Crystal	Symmetry	Case	measured	Theory	Remark	Result
FeIrB	Fdd2	(010) surface, 9.7 Å film	-	r2SCAN meta-GGA	-	electronic DOS in a window of about ±0.2 eV centered on the Fermi energy 0.479 states/eV per atom; spin polarization near E_F -40.89 %; largest local magnetic moment (spin contribution) 3.078 μ_B
Si₂GeC₃	Cm	-	-	DFT (PBEsol)	-	electron effective mass m* 0.46 m_e
Ni₅SnAs₂	-	(001) thin film, thickness ≈ 11 Å, indices referred to the ordered cell, Bi substituted for the outermost As	-	AM05	-	electronic DOS in a window of about ±0.2 eV centered on the Fermi energy 0.651 states/eV per atom
YPd₂Ge₂	I4/mmm	(100) face, 6.3 Å thick film	-	r2SCAN meta-GGA	-	average nearest-neighbor distance 2.579 Å; extent of the slab's atomic coordinates along the surface normal 4.657 Å; shortest interatomic distance 2.412 Å
RuIr₂Co₉	P-6m2	-	-	DFT (PBEsol)	-	K_0 253 GPa
YTe2	-	(100) film, about 11 Å thick	-	r2SCAN meta-GGA	-	computed E_g 0.00 eV
Rh₄CuAl₃	Pmmm	Cu(Rh)⁰ defect (next to 4 Al and 4 Cu), 32-atom supercell	-	DFT (PBEsol)	-	electronic DOS in a window of about ±0.4 eV centered on the Fermi energy 0.338 states/eV per atom
Mg₅CdGa₂	Amm2	-	-	r2SCAN meta-GGA	-	electronic DOS in a window of about ±0.4 eV centered on the Fermi energy 0.292 states/eV per atom
RbLuO2	P63/mmc	(11-20) surface, 8.5 Å film	-	HSE06 hybrid DFT	-	computed E_g 2.74 eV
Sn₂HfZrS₆	Pmc2₁	-	-	DFT (PBEsol)	-	electron effective mass m* 0.66 m_e
FeBi₂F₈	C2/m	-	-	r2SCAN meta-GGA	-	largest local magnetic moment (spin contribution) 3.530 μ_B
Rb₂PtH₄	P4₂/mnm	-	-	DSH	-	computed max. energy gap near E_F 6.481 eV; computed E_gap (HOMO-LUMO) 6.481 eV
Cd₇Se₂Te₅	R3m	V(Cd)⁰ defect (site 1 of 7), 42-atom supercell	-	DFT (PBEsol)	-	computed E_gap (HOMO-LUMO) 0.000 eV
Hf5CN4	C2/m	(110) surface, 9.1 Å film	-	HSE06 hybrid DFT	-	electronic DOS in a window of about ±0.2 eV centered on the Fermi energy 0.253 states/eV per atom
TiMn₂Pt₃	Cmmm	-	-	DFT (PBEsol)	not the ground state; without LO-TO splitting	top zone-centre optical mode 288 1/cm
RhGaSe3	P21/m	-	-	PBEsol+DMFT	-	largest long-lived d-shell local moment in the paramagnetic state 0.000 μ_B; maximum equal-time d-shell moment 1.166 μ_B
Sb₂Te₂O₇	C2/m	-	-	HSE06 hybrid DFT	-	crystallographic density D_x 5.348 g/cm^3; lattice constant a 8.103 Å; b-axis length 7.890 Å; length of lattice vector c 6.050 Å; conventional unit-cell parameter β 101.4 °; average distance d_avg from Sb to the 6 nearest atoms 2.356 Å
NaZr₂AsTe₂	R-3m	-	-	MS-B86bl	-	electronic DOS in a window of about ±0.4 eV centered on the Fermi energy 0.298 states/eV per atom
Ta₂IrB₂	P4/mbm	-	-	mTASK	-	electronic DOS in a window of about ±0.4 eV centered on the Fermi energy 0.415 states/eV per atom
NbRhSb	F-43m	(110) face, 10.9 Å thick film	-	r2SCAN meta-GGA	doubtful	electronic DOS in a window of about ±0.2 eV centered on the Fermi energy 0.528 states/eV per atom; largest local magnetic moment (spin contribution) 0.452 μ_B
BaZnSn₂	C2/c	Ag(Zn) defect, 1 out of 8	-	r²SCAN+D3(BJ)	-	ΔE_sub 0.03 eV
ZnMoO₄	P2/c	-	ZnMoO4 (P-1): volume = 14.27 Å³/atom (diffraction)	PET-OMAD-S (machine-learned potential)	-	atomic volume 10.8 A^3/atom
HfPtNiIn	-	(110) thin film, ≈9 Å thick, In → Ga substitution at the outermost In sites	-	optB88-vdW	-	electronic DOS in a window of about ±0.2 eV centered on the Fermi energy 0.692 states/eV per atom
WMoSeTe₃	-	V(Te)⁰ defect (site 1 of 3) in a sheet, 36-site supercell, all Δμ = 0 relative to the elemental phases	-	HSE06 hybrid DFT	doubtful: it includes the strain energy of another functional's geometry	defect formation enthalpy ΔH_f 2.80 eV
NbWMo	I4mm	-	-	r²SCAN+SOC	-	atomic volume 16.4 A^3/atom
Ti₂V₈GeSi₅	P1	Ti(V)⁰ defect (site 4 of 4), 32-site supercell, all Δμ = 0 relative to the elemental phases	-	PET-OMat-S (machine-learned potential)	-	defect formation enthalpy ΔH_f -0.30 eV
Co₃PtCu₅	Fmm2	-	-	DFT (PBEsol)	-	net spin moment 0.58 μB per atom
Ti6VSb2	P-62m	neutral N interstitial, 27-atom cell, from the pure elements	-	rev-vdW-DF2	doubtful: it includes the strain energy of another functional's geometry	defect formation enthalpy ΔH_f -2.92 eV
HoPO₄	-	(110) thin film, ≈10 Å thick, O → Se substitution at the outermost O sites	-	DFT (PBEsol)	-	average nearest-neighbor distance 1.776 Å; thickness t measured between outermost atomic centres 10.84 Å; distance from a substituent to the closest unsubstituted atom of the slab 2.180 Å
HfNb₆Mo₂	-	(001) thin film, thickness ≈ 9 Å, indices referred to the ordered cell, V substituted for the outermost Nb	-	HSEsol+SOC	-	electronic DOS in a window of about ±0.2 eV centered on the Fermi energy 0.791 states/eV per atom
rhombohedral BiAlO₃	R3c	substitutional vanadium impurity at the Al site, 25% V doping	-	DFT-LDA	-	cell spin magnetic moment 2 μ_B; largest local magnetic moment (spin contribution) 1.692 μ_B
Co2FeSi	P4/mmm	-	Co2FeSi (L2_1 full Heusler, Fm-3m): ordered moment = 2.6 μB (for Fe, 300 K, XMCD at L2)	r2SCAN meta-GGA	-	electronic DOS in a window of about ±0.4 eV centered on the Fermi energy 0.315 states/eV per atom; spin polarization near E_F -2.37 %; largest local magnetic moment (spin contribution) 3.018 μ_B